r2SCAN meta-GGA predicts that PaRhIn5 (#123) has a calculated band-gap energy of 0.00 eV. HSE06 hybrid DFT predicts that silver zinc phosphate (AgZnPO4) (#14) has a calculated band-gap energy of 3.59 eV. HSE06 hybrid DFT predicts that alpha-TeO2 (P41212) has a calculated band-gap energy of 4.16 eV. Measurements on TeO2 (P41212) find a band gap of 3.69 eV (powder, 295 K, diffuse reflectance). HSE06 hybrid DFT gives CsRbTcI6 (P312) a calculated band-gap energy of 2.16 eV. HSE06 hybrid DFT predicts that Y7InS5 (#63) has a calculated band-gap energy of 0.00 eV. HSE06 hybrid DFT predicts that LiClO4·H2O (#15) has a calculated band-gap energy of 8.02 eV. HSE06 hybrid DFT predicts that BiFeSe (#61) has a calculated band-gap energy of 0.00 eV. HSE06 hybrid DFT predicts that CuGa2GeO6 (#1) has a calculated band-gap energy of 3.68 eV.